- ilmenite-type LiNbO3 (R-3): PBE0@PBE calculated energy gap 6.61 eV; vs measured: LiNbO3 (R3c): optical gap 3.9 eV (single crystal, 298 K, approximate, absorption edge near 320 nm, undoped, unreduced)
- Sr2ZnBi2 (#72), in the Ba2ZnBi2 lattice: PBE+D3 calculated energy gap 0.00 eV
- MnZnO2 (#156), (0001) biaxial strain, ε = +3%: PBEsol calculated energy gap 0.00 eV
- ScGa2AlO6 (#146), ordering with R3 symmetry, 54% of pairs unlike: revPBE calculated energy gap 3.77 eV
- Sn8C7Ge (#156), (0001) biaxial strain, ε = +1.6%: r²SCAN calculated energy gap 0.00 eV
- InGa2AlAs4 (#160): PBE0+D3(BJ) calculated energy gap 1.39 eV
- CoPtBr4, 2D form: optB86b-vdW calculated energy gap 0.00 eV
- kesterite CZTSe, (001) biaxial strain, ε = -1%: PBEsol calculated energy gap 0.00 eV; vs measured: unstrained Cu2ZnSnSe4 (I-4): band gap 1.0 eV
- 1T-hafnium disulfide (#164): mBJ calculated energy gap 1.61 eV; vs measured: band gap 1.96 eV (1T octahedral layered)
- InAlPAs (#25): PBEsol calculated energy gap 0.81 eV
- lanthanum oxyiodide (#129): PBEsol calculated energy gap 3.22 eV; vs measured: band gap 4.82 eV (powder, diffuse reflectance)
- Mo2S3Te (#156): GLLB-SC calculated energy gap 0.28 eV
- WMoSe4, 2D form, under an in-plane biaxial strain of -2.4%: HSE06@PBE (remark: doubtful: the step to a band edge, which was taken from another method's bands, may not hold here) calculated energy gap 1.98 eV
- zirconium silicate (#65), in the ZrGeO4 lattice: PW91 calculated energy gap 1.36 eV; vs measured: unstrained ZrSiO4 (body-centred tetragonal, I41/amd): band gap 6.5 eV (approximate)
- Cs2ScAgCl6 (#123): PBE calculated energy gap 1.80 eV
- Sc2In2GaN5 (R3m): rSCAN calculated energy gap 1.45 eV
- Ge7Si (#146), under +2.25% shear between [0001] and [1-100]: PBE calculated energy gap 0.00 eV
- MoCo (R-3m), +1.5% biaxial strain in the (0001) plane, other dimensions held: PBE calculated energy gap 0.00 eV
- 2H-silicon carbide, +1.5% biaxial strain parallel to (0001), zero out-of-plane strain: GW (G0W0@LDA) calculated energy gap 3.32 eV; vs measured: unstrained SiC (2H, P63mc): band gap 3.2 eV
- Al3PAs2 (#119): SCAN calculated energy gap 1.77 eV
- CdZnO2 (#160), (0001) biaxial strain, ε = +1%: PBE (remark: doubtful: the gap is so narrow that the bands may be crossed or inverted) calculated energy gap 0.03 eV
- Al6Sb5As (#6), uniaxial strain ε = -1.5% along [100]: PBEsol calculated energy gap 0.58 eV
- Al2PAs (#115): PW91 calculated energy gap 1.46 eV
- In3Ge (#225): PW91 calculated energy gap 0.00 eV
- TiZrS4 (#164), (0001) biaxial strain, ε = +2.4%: PBE0 calculated energy gap 1.70 eV
- Bi2Se (#164), (0001) biaxial strain, ε = +0.5%: rVV10 calculated energy gap 0.00 eV
- B1 magnesium oxide: HSE06 calculated energy gap 6.42 eV; vs measured: band gap 7.7 eV (rock salt)
- Mo3WS5Se3 (P3m1), +1.6% biaxial strain in the (0001) plane: HSE06@PBE calculated energy gap 1.02 eV
- InGaSSe (#187): rVV10 calculated energy gap 0.47 eV
- molybdenum disulphide, 2D form, uniaxial strain of +1.6% in the sheet plane, transverse to the shortest primitive vector: HSE06 calculated energy gap 2.06 eV
- WO3 (Pm-3m), -1.5% biaxial strain in the (001) plane: PBE calculated energy gap 0.59 eV; vs measured: unstrained WO3 (P21/c): band gap 2.76 eV
- GaBP2 (#115), in the InBP2 lattice: r²SCAN calculated energy gap 0.55 eV